Calculated properties

With DFT-PBEsol, we obtain for a (110)-oriented Heusler Fe2MnSi surface (5.8 Å film) a magnetic moment per atom of 0.50 μB/atom. Calculations on the (010) surface of PtNiSi2 (Pmc21) (17.6 Å film) with DFT-PBE yield a density of electronic states g(E) within roughly 0.2 eV on either side of the Fermi level of 0.444 states/eV per atom. Calculations on substitutional N on the S site (N_S) (site 2 of 3) in S8Ti5 (C2/m, No. 12) (1 in 16) with DFT-PBEsol yield an a of 11.29 Å, a cell length b of 6.672 Å, a length of lattice vector c of 8.121 Å, a ⟨d⟩ from the doped site to its 4 NNs of 2.038 Å and a relative change in volume per atom of -2.622 %. Calculations on HfPb2S6Zr (Pmc21, No. 26) with PET-OMAD-S+D3(BJ) (machine-learned potential) yield a V/N of 21.4 Å³ per atom. With WC, we obtain for the (001) surface of Na4SnS4 (P-421c) (7.0 Å film) (remark: doubtful: it includes the strain energy of another functional's geometry) an E_surf of 0.40 J/m^2. Calculations on substitutional Ge on the P site (Ge_P) (site 1 of 2) in AlGaP2 (Pmc21, No. 26) (1 in 16) with PET-OMat-S (machine-learned potential) yield a substitution energy of 1.78 eV. With DFT-PBE, we obtain for substitutional S on the N site (S_N) (next to 3 Ge) in Ge3N8Si3 (R3, No. 146) (1 in 16) an a of 9.634 Å, a length of lattice vector c of 5.907 Å, a ⟨d⟩ from the doped site to its 3 NNs of 2.218 Å and a relative change in volume per atom of 5.023 %. Calculations on a (100)-oriented CoNiSi4 surface (P4/nmm, No. 129) (5.6 Å film) with DFT-PBEsol yield a vacuum work function of 4.93 eV. With MEAM (force field), we obtain for B1 niobium(IV) carbide a V/N of 11.9 Å³ per atom. Experimentally, NbC (Fm-3m) has a volume of 11.16 Å³/atom (diffraction). Calculations on neutral H at an interstitial site (H_i) in CMo2N2Nb (P3m1, No. 156) (24-atom cell, from the pure elements) with DFT-r2SCAN yield an E_f of 0.88 eV. Calculations on the (100) face of zirconium oxide (ZrO2) (P42/nmc, No. 137) (7.2 Å film) with DFT-PBEsol yield an ionisation energy of 5.90 eV. With SevenNet-l3i5 (machine-learned potential), we obtain for the neutral Mg vacancy (V_Mg) in Ag2CdMg (Fm-3m, No. 225) (32-atom cell, from the pure elements) an E_f of 1.12 eV. Calculations on GaInS2 (P63mc, No. 186) with SevenNet-0+D3(BJ) (machine-learned potential) yield a lowest Γ-point phonon frequency excluding acoustic modes (imaginary reported as negative) of 17.40 cm^-1. Calculations on the neutral Co vacancy (V_Co) (site 1 of 2) in Co3NiSi8 (Pmmm, No. 47) (24-atom cell, from the pure elements) with DFT (LDA) (remark: doubtful: it includes the strain energy of another functional's geometry) yield an E_f of 3.04 eV. Calculations on a (100)-oriented CaH4Sr surface (Pmn21, No. 31) (9.3 Å film) with DFT-PBEsol yield an ionisation energy of 4.33 eV. With DFT-PBE, we obtain for a (010)-oriented CN2NbTa2 surface (Amm2, No. 38) (13.8 Å film) a density of electronic states g(E) within roughly 0.2 eV on either side of the Fermi level of 0.392 states/eV per atom. Calculations on a (110)-oriented CoFe2Ni surface (P4/mmm, No. 123) (4.1 Å film) with DFT-PBE yield a density of electronic states g(E) within roughly 0.2 eV on either side of the Fermi level of 0.766 states/eV per atom, a spin polarization near the Fermi level of -58.97 % and a maximum local spin moment of 2.934 μ_B. Calculations on B1 lead(II) selenide with rev-vdW-DF2 yield a calculated energy gap of 0.22 eV. Experiment gives it a band gap of 0.27 eV (cubic, 300 K). With PBE+D3, we obtain for a sheet of AlGaSeS (remark: doubtful) a CBM depth below vacuum of 3.58 eV. With SCAN, we obtain for a (001)-oriented B-tantalum(V) oxide surface (8.0 Å film) an ionisation energy of 8.70 eV. With SevenNet-l3i5 (machine-learned potential), we obtain for Bi2Hf4KNaO12 (Pmm2, No. 25) (remark: doubtful: the cell and its end members may not have kept one structure) an energy of mixing ΔE_mix (reference states: KBiHf2O6 and NaBiHf2O6, both in space group Amm2) of 0.297 meV/atom. With DFT-r2SCAN, we obtain for a (101)-oriented Na4SSe surface (P4/mmm, No. 123) (11.5 Å film) a mean NN distance of 2.827 Å, a geometric slab thickness excluding atomic radii of 9.400 Å and a shortest interatomic distance d_min of 2.783 Å. With DFT-PBE, we obtain for a (001) film of cobalt metal (Co) (about 9 Å thick, with Ru for the outermost Co) a density of electronic states g(E) within roughly 0.2 eV on either side of the Fermi level of 1.394 states/eV per atom, a spin polarization near the Fermi level of -33.07 % and a maximum local spin moment of 1.707 μ_B. Calculations on substitutional Ni on the Si site (Ni_Si) (site 3 of 3) in Si4Ti3Zr (Cmc21, No. 36) (1 in 16) with AM05 (remark: doubtful: it includes the strain energy of another functional's geometry) yield a substitution energy of 0.98 eV. Calculations on the (001) face of cobalt diphosphide (CoP2) (P21/c, No. 14) (10.2 Å film) with DFT-PBE yield a vacuum work function of 5.10 eV. Calculations on Cd4Hg2SSe5 (P3m1, No. 156) with DFT-PBEsol yield a density ρ of 6.367 g cm⁻³, a mean NN distance of 2.612 Å, an a of 4.282 Å, a length of lattice vector c of 20.98 Å, an average distance d_avg from S to the 4 nearest atoms of 2.561 Å and an average distance d_avg from Se to the 4 nearest atoms of 2.636 Å. Calculations on the neutral W vacancy (V_W) (site 2 of 2) in tungsten mononitride (WN) (P63/mmc, No. 194) (32-atom cell, N-rich) with DFT-PBEsol yield an E_f of -1.97 eV. Calculations on substitutional Cu on the Cd site (Cu_Cd) in AlCdInO4 (Imma, No. 74) (1 in 4) with DFT-PBE yield an a of 6.012 Å, a cell length b of 6.460 Å, a length of lattice vector c of 8.945 Å, a ⟨d⟩ from the doped site to its 4 NNs of 2.161 Å and a relative change in volume per atom of -1.316 %. With DFT-r2SCAN, we obtain for monoclinic soda ash (remark: doubtful: it includes the strain energy of another functional's geometry) a ΔE_f of -1.90 eV per atom. Experimentally, it has a formation enthalpy of -270.3 kcal/mol (β, 298 K). Calculations on a (100)-oriented InN3Sc2 surface (C2/m, No. 12) (9.5 Å film) with PET-OMat-S (machine-learned potential) yield an E_surf of 1.98 J/m^2. With PET-OMat-S (machine-learned potential), we obtain for Al4As3P (Pm-3m) a VRH shear modulus G of 43.16 GPa, an E_VRH of 110.7 GPa, a Γ-point frequency of the computational cell's topmost phonon branch of 235.9 cm^-1, an energy of mixing ΔE_mix (reference states: AlAs and AlP, both in space group Fm-3m) of 13.45 meV/atom, a ν_H of 0.282 and a longitudinal wave speed c_L in a polycrystal of 5.832 km s⁻¹. Calculations on a (10-11)-oriented ε-tantalum mononitride surface (P-62m, No. 189) (9.7 Å film) with DFT-PBEsol yield an E_surf of 2.71 J/m^2.